We ran HSE on α-YbH2 and found that its calculated band gap is 1.82 eV.
When Ge2VSe4 (space group R-3m) is calculated with HSE, the calculated band gap is 0.00 eV.
We ran HSE on SiO2 (space group I-43m) and found that its calculated band gap is 7.49 eV. In the lab, SiO2 (P3121) shows a band gap of 8.6 eV (XPS valence edge plus core-level electron energy loss onset).
When LiPu2Br6 (space group P-31m) is calculated with HSE, the calculated band gap is 0.26 eV.
We ran HSE on C20H14ClNO4 (space group P-1) and found that its calculated band gap is 3.37 eV.
We ran HSE on CsInVBr6 (space group P312) and found that its calculated band gap is 2.61 eV.
We ran HSE on InGaAl2Br8 (space group P-3m1) and found that its calculated band gap is 3.61 eV.
When Na4AgBr5 (space group Immm) is calculated with HSE, the calculated band gap is 3.76 eV.
When LaHo3S6 (space group P21/m) is calculated with HSE (remark: 4f levels left out), the calculated band gap is 1.82 eV.
We ran r²SCAN on Ba2MgAu2 (space group Ibam) and found that its calculated band gap is 0.00 eV.
We ran r²SCAN on Rh2AuZn8 (space group C2/m) and found that its calculated band gap is 0.00 eV.
We ran r²SCAN on Y2MgRh4P3 (space group P-4m2) and found that its calculated band gap is 0.00 eV.
When Ba6NiPdAu2 (space group R3) is calculated with r²SCAN, the calculated band gap is 0.00 eV.
When C12H12BBrCdN8 (space group P4/n) is calculated with HSE, the calculated band gap is 5.59 eV.
We ran HSE on Ni3Cr(PO4)4 (space group Pm) and found that its calculated band gap is 0.68 eV.
When Ta2Ni3Se8 (space group Pbam) is calculated with r²SCAN, the calculated band gap is 0.55 eV.
We ran HSE on C18H20MnN4O6S2 (space group P-1) and found that its calculated band gap is 2.24 eV.
When Ta4AuSiC2 (space group P-6m2) is calculated with r²SCAN, the calculated band gap is 0.00 eV.
When Ce2OCl3 (space group C2/m) is calculated with HSE, the calculated band gap is 1.66 eV.
We ran r²SCAN on SmBiO4 (space group C2/c) (remark: 4f levels left out) and found that its calculated band gap is 1.25 eV.
When YbAuAs (space group P6_3/mmc) is calculated with HSE, the calculated band gap is 0.00 eV.
We ran HSE on C22H28Br2N4O2PdS2 (space group P-1) and found that its calculated band gap is 3.17 eV.
When BaPuCl5 (space group C2/c) is calculated with r2SCAN+U, the calculated band gap is 1.91 eV.
We ran r2SCAN+rVV10 on CsHgScI6 (space group C2) and found that its calculated band gap is 2.05 eV.